Formula; Space group; System; expt.; Functional; Result
monoclinic HgAg2SiS3Se; Cm; -; -; evGW0@PBEsol; calculated direct band gap 1.296 eV
tetragonal silicon disulfide; I-42d; -; -; hybrid DFT (HSE06); calculated direct band gap 4.354 eV
orthorhombic Al2GaAs3; C2221; on the lattice of GaAl2P3; -; DFT-PBEsol; calculated direct band gap 1.117 eV
GaB4As3PSb; P1; -1.6% uniaxial strain along [100]; -; B1WC; calculated direct band gap 2.667 eV
trigonal SnCdPbS3; P3m1; -; -; HISS; "calculated direct band gap 1.116 eV; directionally averaged hole effective mass (harmonic mean) 0.443 m_e"
α-mercury sulfide; -; -; band gap = 2.0 eV; SCAN0; calculated direct band gap 3.201 eV
CaMgAsCl; R-3m; at 1.5 GPa; -; DD-r2SCANH; calculated direct band gap 4.114 eV
tetragonal Sr2HFCl2; P-4m2; -; -; DFT (r2SCAN); calculated direct band gap 4.910 eV
tetragonal ordered Sc0.5In0.5N; I41/amd; at 7.5 GPa; -; hybrid DFT (HSE06); calculated direct band gap 3.092 eV
trigonal AlGa3PAs3; P3m1; +2% biaxial strain in the (0001) plane; -; DFT (LDA); calculated direct band gap 0.443 eV
orthorhombic HgCaSrP2; Cmc21; -; -; DFT (r2SCAN); calculated direct band gap 0.844 eV
Mg5ZnO6; P-6m2; at 8 GPa; -; PBEsol0; calculated direct band gap 5.513 eV
SiTe; Cmc21; -2% biaxial strain in the (010) plane; -; MN12-SX; calculated direct band gap 1.182 eV
orthorhombic Zr3As2O3; Cmcm; -; -; hybrid DFT (HSE06); "calculated direct band gap 0.870 eV; directionally averaged hole effective mass (harmonic mean) 0.799 m_e"
trigonal AgScTe2; P-3m1; -; -; hybrid DFT (HSE06); calculated direct band gap 1.720 eV
tetragonal ZnMgSSe; P-4m2; +2% biaxial strain in the (001) plane; -; r2SCAN+D4; calculated direct band gap 2.671 eV